YOF (P21/c), C-on-O substitution (C_O) by r2SCAN with HSE06 band edges (remark: further charges may be stable) -> zero-phonon line energy E_ZPL for capture of an electron by the defect with charge +1 3.60 eV, lattice reorganization energy λ (e⁻ capture, initial q = +1) 3.42 eV, average phonon energy ⟨ħω⟩ for electron trapping at a defect of charge +1 18 meV, Huang–Rhys factor S (lower bound, electron capture, q = +1) 187.6, classical electron capture barrier ΔEb (initial charge +1) 0.00 eV
Ca4YS5 (I4/mmm), (101) surface, ending in Ca over S, Ca, S and Y by r2SCAN -> WF 2.89 eV
BiB3O6 (Pca21), missing O atom (v_O), at (0.21, 0.31, 0.54) on Wyckoff site 4a, growth optimized to form this defect by r2SCAN with HSE06 band edges -> defect formation energy with EF halfway between the VBM and CBM 0.82 eV
InGaN2 (Pmc21), antisite N on the Ga sublattice (N_Ga) by HSE06 -> (+/0) level relative to the valence band maximum 1.08 eV, (+/0) level's depth below the conduction band minimum 0.50 eV
Ca4Nb2O9 (P21/c), N-on-O substitution (N_O), 4e site (0.48, 0.21, 0.22) by r2SCAN with HSE06 band edges (remark: further charges may be stable) -> PL band width W(300 K) for electron capture by the 0 state 0.73 eV
Rb4Mg3H10 (Cmce), (110)-oriented surface, outermost layer Rb, subsurface MgH2, from the bulk band edges by HSE06 -> CBM depth below vacuum 0.50 eV
Ba2InAlSe5 (Cmc21), (010)-oriented surface, outermost layer In, subsurface Se, from the bulk band edges by r2SCAN+rVV10 -> ionisation energy 5.91 eV
Ca5Si2N6 (C2/m), Li on Ca's site, site 4h at 0 0.24 0.5, in the growth that favours it most by r2SCAN with HSE06 band edges (remark: further charges may be stable) -> defect formation energy with EF halfway between the VBM and CBM 0.26 eV
orthorhombic Sb2Se3 (Pnma), (101)-oriented surface, outermost layer Se, subsurface Se, from the bulk band edges by r2SCAN+rVV10 -> ionisation energy 5.76 eV [measured: Sb2Se3 (orthorhombic, Pbnm setting, Pnma): ionisation energy 5.13 eV ((100) face, XPS valence band edge and secondary electron cut-off)]
Sr2CuO2(CO3) (I4/m), (001)-oriented surface, outermost layer a half-occupied layer of O, subsurface a half-occupied layer of O4C4, a half-occupied layer of O and Sr, from the bulk band edges by r2SCAN -> ionisation energy 5.98 eV
Sr2RhO4 (I4/mmm), (101)-oriented surface, outermost layer a half-occupied layer of O, subsurface RhO and, on the other side, outermost layer a half-occupied layer of O, subsurface Sr by r2SCAN -> mean surface energy γ 1.32 J m⁻², mean direction-averaged surface stress (tensile positive) 0.1 N/m
Ti2VIn (P4/mmm), (101) surface, ending in V over Ti and, on the other side, ending in Ti over In by r2SCAN -> mean surface energy γ 1.88 J m⁻², mean direction-averaged surface stress (tensile positive) 0.8 N/m